DFT results

Calculations on tetragonal strontium iron cobalt silicide (SrFeCoSi$_{2}$) (space group I-4m2, #119) with PET-OMat-S (machine-learned potential) (remark: without LO-TO splitting) yield a highest zone-center phonon of 406 cm⁻¹.
Calculations on rhombohedral In$_{7}$P$_{2}$As$_{2}$Sb$_{3}$ (space group R3m, #160) (under uniaxial strain of -1.2% in the [0001] direction) with DFT-r2SCAN (remark: without LO-TO splitting) yield a highest zone-center phonon of 311 cm⁻¹.
With DFT-r2SCAN, we obtain for tetragonal barium indium oxide (Ba$_{3}$In$_{2}$O$_{6}$) (space group I4/mmm, #139) (+2% biaxial (110) strain at constant perpendicular cell length) (remark: without LO-TO splitting) a highest zone-center phonon of 538 cm⁻¹.
Calculations on orthorhombic Mg$_{3}$Se$_{2}$Te (space group Imm2, #44) with DFT-HSE06 (remark: without LO-TO splitting) yield a highest zone-center phonon of 293 cm⁻¹.
Calculations on rhombohedral SrMgS$_{2}$O$_{8}$ (space group R-3, #148) (ε$_{biax}$ = -1.5% in the (0001) plane) with DFT-r2SCAN (remark: without LO-TO splitting) yield a highest zone-center phonon of 1182 cm⁻¹.
Calculations on tetragonal NaBaAgSnS$_{4}$ (space group I-4, #82) (at 2 gigapascals) with DFT-PBEsol (remark: without LO-TO splitting) yield a highest zone-center phonon of 354 cm⁻¹.
Calculations on monoclinic K$_{2}$CdBr$_{2}$Cl$_{2}$ (space group C2/m, #12) (ε$_{biax}$ = -2.25% in the (001) plane) with DFT-HSE06 (remark: without LO-TO splitting) yield a highest zone-center phonon of 225 cm⁻¹.
With GFN1-xTB (tight binding), we obtain for Ga3AlBP5 (space group R3m) (remark: without LO-TO splitting) a highest zone-center phonon of 650 cm⁻¹.
With DFT-PBEsol, we obtain for BaZn2Al3 (space group P6/mmm) (remark: without LO-TO splitting) a highest zone-center phonon of 311 cm⁻¹.
With PET-OMat-S+D3(BJ) (machine-learned potential), we obtain for monoclinic Cd$_{2}$Sn$_{2}$PAs$_{3}$ (space group C2, #5) (remark: without LO-TO splitting) a highest zone-center phonon of 321 cm⁻¹.
In the lab, Y2O3 (Ia-3) shows a highest zone-centre phonon of 592 cm⁻¹ (powder, Raman). With DFT-PBEsol, we obtain for orthorhombic yttrium oxide (space group Pbcn, #60) (remark: without LO-TO splitting) a highest zone-center phonon of 565 cm⁻¹.
With DFT-PBEsol, we obtain for rhombohedral Al$_{5}$P$_{2}$Sb$_{3}$ (space group R3m, #160) (remark: without LO-TO splitting) a highest zone-center phonon of 431 cm⁻¹.
With DFT-r2SCAN, we obtain for GaAl2P3 (space group Immm) (remark: without LO-TO splitting) a highest zone-center phonon of 302 cm⁻¹.
Calculations on fct iron platinum (under uniaxial strain of +2% in the [100] direction) with HSE12s (remark: without LO-TO splitting) yield a highest zone-center phonon of 215 cm⁻¹.
Calculations on monoclinic yttrium hafnium zirconium nitride (Y$_{4}$HfZrN$_{6}$) (space group C2/m, #12) (ε$_{biax}$ = -2.4% in the (001) plane) with DFT-r2SCAN (remark: without LO-TO splitting) yield a highest zone-center phonon of 598 cm⁻¹.
With DFT-r2SCAN, we obtain for cubic HfRhPdSn intermetallic (space group F-43m, #216) (same cell size and shape as HfRhNiSn) (remark: without LO-TO splitting) a highest zone-center phonon of 180 cm⁻¹.
Calculations on tetragonal scandium aluminum nitride (ScAlN$_{2}$) (space group P4/nmm, #129) with DFT-PBEsol (remark: without LO-TO splitting) yield a highest zone-center phonon of 774 cm⁻¹.
Calculations on LaYCo (space group Immm) with DFT-HSE06 (remark: without LO-TO splitting) yield a highest zone-center phonon of 181 cm⁻¹.
With PET-OMat-S (machine-learned potential), we obtain for hexagonal rubidium cadmium chloride (space group P6$_{3}$/mmc, #194) (ε$_{biax}$ = +1.5% in the (10-10) plane) (remark: without LO-TO splitting) a highest zone-center phonon of 238 cm⁻¹.
Calculations on ZrTa3Zn2 (space group Fmm2) with PET-OMat-S (machine-learned potential) (remark: without LO-TO splitting) yield a highest zone-center phonon of 274 cm⁻¹.
With DFT-r2SCAN, we obtain for rhombohedral cesium hexafluoroniobate (space group R-3m, #166) (remark: without LO-TO splitting) a highest zone-center phonon of 671 cm⁻¹.
With DFT-PBEsol, we obtain for Ge2STe (space group Cm) (remark: without LO-TO splitting) a highest zone-center phonon of 209 cm⁻¹.
Calculations on IrSbS (space group Pca21) with DFT-PBEsol (remark: without LO-TO splitting) yield a highest zone-center phonon of 361 cm⁻¹.
With DFT-PBEsol, we obtain for MgZnGe2P4 (space group I-4) (remark: without LO-TO splitting) a highest zone-center phonon of 398 cm⁻¹.
Calculations on monoclinic Sr$_{4}$AsI$_{5}$ (space group C2/m, #12) with PET-OMat-S (machine-learned potential) (remark: without LO-TO splitting) yield a highest zone-center phonon of 151 cm⁻¹.
With DFT-PBEsol, we obtain for Au2AgZn (space group P4/mmm) (remark: without LO-TO splitting) a highest zone-center phonon of 179 cm⁻¹.
With SevenNet-0+D3(BJ) (machine-learned potential), we obtain for rhombohedral Bi$_{3}$AsSe$_{6}$ (space group R3m, #160) (ε$_{biax}$ = +2% in the (0001) plane) (remark: without LO-TO splitting) a highest zone-center phonon of 174 cm⁻¹.
With PET-OMat-S (machine-learned potential), we obtain for NaGeO6I (space group P312) (-2% biaxial strain in the (0001) plane) (remark: without LO-TO splitting) a highest zone-center phonon of 689 cm⁻¹.
With DFT-r2SCAN, we obtain for In3PO7 (space group R3m) (remark: without LO-TO splitting) a highest zone-center phonon of 1044 cm⁻¹.
Calculations on ZrMnCoGe (space group F-43m) (+1.5% biaxial strain in the (001) plane) with DFT-r2SCAN (remark: without LO-TO splitting) yield a highest zone-center phonon of 260 cm⁻¹.
With DFT-HSE06, we obtain for orthorhombic NbTaV intermetallic (space group Imma, #74) (shear strain of +1.5% between the [100] and [001] directions) (remark: without LO-TO splitting) a highest zone-center phonon of 316 cm⁻¹.
Calculations on Ca3NP (space group P63/mmc) with PET-MAD-S 1.6 (machine-learned potential) (remark: without LO-TO splitting) yield a highest zone-center phonon of 673 cm⁻¹.